Computed values

Compound, Symmetry, Case, Theory, Remark, Result, experiment
Li2MgZrSeS3, "Pm, No. 6", -, DFT (PBEsol), -, "speed of sound (longitudinal, polycrystalline) 5.357 km s⁻¹; transverse sound velocity v_t of the polycrystalline aggregate 3.148 km s⁻¹; θ_D from elastic constants 396.4 K", -
ordered Cs0.5K0.5C, "Pnma, No. 62", "(010) slab, 14.6 Å film", HSE06 hybrid DFT, -, ionization energy 4.10 eV, -
Cd2Zn2S3Te, "R3m, No. 160", "(11-20) slab, 6.1 Å film", GAM, doubtful: it includes the strain energy of another functional's geometry, surface energy γ 0.17 J m-2, -
rock-salt NbC, Fm-3m, "S substituting for C, 1 in 27", r2SCAN meta-GGA, -, "lattice constant a 4.508 Å; ⟨d_NN⟩ (dopant site, 6-fold coordination) 2.461 Å; relative variation of the volume per atom 1.718 %", -
Rb2CrF5, "P4/mmm, No. 123", "neutral F self-interstitial (F_i), 32-atom cell", r²SCAN+rVV10, doubtful, net μ_spin per cell 0.019 μB; maximum spin magnetic moment on a single atom 2.318 μB, -
HfS2, R-3m, "sheet, 3 layers", DFT-LDA, -, EA 5.62 eV, -
ordered BaIn0.5Ga3.5, "P-4m2, No. 115", "neutral Ba vacancy (V_Ba), 30-atom cell", r2SCAN meta-GGA, -, electronic DOS in a window of about ±0.4 eV centered on the Fermi energy 0.292 states/eV per atom, -
Cs2LiIrBr6, "P-3m1, No. 164", "(11-20) slab, 14.9 Å film", rSCAN, -, EA 3.59 eV, -
Cd2HgSe2Te, "Cm, No. 8", -, PET-OMat-S (machine-learned potential), -, "G_H 13.58 GPa; polycrystalline Young's modulus (Hill) 36.53 GPa; ν_H 0.345; speed of sound (longitudinal, polycrystalline) 3.070 km s⁻¹; transverse sound velocity v_t of the polycrystalline aggregate 1.492 km s⁻¹; θ_D from elastic constants 156.8 K", -
ScAl2In3N6, P31m, -, WC, doubtful: it includes the strain energy of another functional's geometry, E_f -0.74 eV atom⁻¹, -
Rh6SnSb, Fm-3m, -, optB88-vdW, -, electronic DOS in a window of about ±0.4 eV centered on the Fermi energy 0.983 states/eV per atom, -
InAlGaSe3, Cm, -, HSE06+D3, -, calculated band gap 1.87 eV, -
Mg8In3, "C2/m, No. 12", -, r2SCAN meta-GGA, -, lattice constant a 9.904 Å; cell parameter along the b axis 4.466 Å; lattice constant c 11.46 Å; mass density 3.645 g/cm3; mean nearest-neighbour distance 3.116 Å; interaxial angle β in the conventional cell 104.4 degrees, -
scheelite-type CaMoO4, I41/a, "(101) surface, 4.7 Å film", HISS, -, calculated band gap 6.85 eV, "bulk CaMoO4 (tetragonal scheelite, I41/a): band gap 3.79 eV (powder, UV-vis diffuse reflectance)"
Ba2UCu2S5, C2/m, -, HSE06 hybrid DFT, doubtful, calculated maximum bandgap in the neighbourhood of the Fermi energy 1.441 eV, -
BiF3, "Pnma, No. 62", "(100) slab, 6.5 Å film", DFT (PBEsol), -, calculated band gap 4.69 eV, -